DFT results

1. NiSi (Pmmn): DFT (PBEsol) cell volume per atom 11.3 Å³ per atom; vs experiment: NiSi (Pnma): volume = 12.09 Å³/atom (diffraction)
2. La2Al3Ru (R-3m): PET-OMat-S (machine-learned potential) cell volume per atom 21.0 Å³ per atom
3. Tl2ZnI4 (P21): DFT (PBE) cell volume per atom 43.2 Å³ per atom; vs experiment: volume = 38.66 Å³/atom (diffraction)
4. orthorhombic tridymite (SiO2) (C2221): MACE-MPA-0 (machine-learned potential) cell volume per atom 15.8 Å³ per atom; vs experiment: volume = 15.08 Å³/atom (diffraction)
5. Li3PSeS3 (Cm): DFT-LDA cell volume per atom 19.0 Å³ per atom
6. CsBSe3 (P21/c): AM05 cell volume per atom 30.2 Å³ per atom; vs experiment: volume = 28.56 Å³/atom (diffraction)
7. Mg4Ag3Au (Im-3m): DFT-LDA cell volume per atom 16.8 Å³ per atom
8. MgCdO2 (P4/mmm): CHGNet 0.3.0 (machine-learned potential) cell volume per atom 12.0 Å³ per atom
9. In4AlGaP4As2 (Cm): DFT (PBE) cell volume per atom 25.4 Å³ per atom
10. Sn2SeS (C2/m): PET-OMat-S (machine-learned potential) cell volume per atom 26.4 Å³ per atom
11. K2ICl (P4/mmm): DFT (r2SCAN) cell volume per atom 38.3 Å³ per atom
12. Sn3PbSSe2Te (Pmmm): DFT (PBEsol) cell volume per atom 27.2 Å³ per atom
13. Rb3Au3Sb2 (R-3m): DFT-LDA cell volume per atom 29.3 Å³ per atom; vs experiment: volume = 32.49 Å³/atom (diffraction)
14. TiO2(B): DFT (PBEsol) cell volume per atom 11.8 Å³ per atom; vs experiment: TiO2 (P42/mnm): volume = 10.39 Å³/atom (300 K, diffraction)
15. CoFe (Cmme): EAM (force field) cell volume per atom 11.4 Å³ per atom; vs experiment: CoFe (Pm-3m): volume = 11.66 Å³/atom (diffraction)
16. 3R graphite (C): rev-vdW-DF2 (remark: doubtful: the pseudopotential, basis or grid may have caused an error) cell volume per atom 8.7 Å³ per atom; vs experiment: volume = 8.74 Å³/atom (diffraction)
17. ZrTaN2 (P-3m1): DFT (PBEsol) cell volume per atom 11.4 Å³ per atom
18. arsenopyrite (FeAsS): DFT (PBEsol) cell volume per atom 13.8 Å³ per atom; vs experiment: volume = 14.62 Å³/atom (diffraction)
19. chalcopyrite CuGaSe2: DFT (r2SCAN) cell volume per atom 21.8 Å³ per atom; vs experiment: volume = 21.76 Å³/atom (293 K, diffraction)
20. Sc2InN3 (C2/m): PET-MAD-S 1.6 (machine-learned potential) cell volume per atom 11.7 Å³ per atom
21. HfTi3N4 (C2/m): PET-OMAD-S (machine-learned potential) cell volume per atom 9.9 Å³ per atom
22. PtS (P42/mmc): DFT (PBEsol) cell volume per atom 18.3 Å³ per atom; vs experiment: volume = 18.36 Å³/atom (diffraction)
23. Y2C electride (R-3m): PET-OMAD-S (machine-learned potential) cell volume per atom 22.2 Å³ per atom; vs experiment: volume = 22.71 Å³/atom (diffraction)
24. clinocervantite (SbO2): DFT (PBEsol) cell volume per atom 12.8 Å³ per atom; vs experiment: volume = 12.66 Å³/atom (diffraction)
25. SrZn2Sb2 (P-3m1): MACE-MPA-0 (machine-learned potential) cell volume per atom 27.9 Å³ per atom; vs experiment: volume = 27.06 Å³/atom (diffraction)
26. Sc3RuC4 (Immm): DFT (r2SCAN) cell volume per atom 11.5 Å³ per atom; vs experiment: volume = 11.51 Å³/atom (293 K, diffraction)
27. FeCoB (Ima2): DFT (PBE) cell volume per atom 8.9 Å³ per atom
28. In2SbAs (P-4m2): PET-OMat-S (machine-learned potential) cell volume per atom 33.0 Å³ per atom
29. AuAg9InBi (Amm2): DFT (r2SCAN) cell volume per atom 18.8 Å³ per atom
30. Li3In2CoO6 (C2/m): DFT (PBEsol) cell volume per atom 10.0 Å³ per atom
31. ZrN (P63/mmc): PET-MAD-S 1.6 (machine-learned potential) cell volume per atom 12.6 Å³ per atom; vs experiment: ZrN (Fm-3m): volume = 11.99 Å³/atom (diffraction)
32. In4AlGaP2As4 (P1): DFT (r2SCAN) cell volume per atom 25.5 Å³ per atom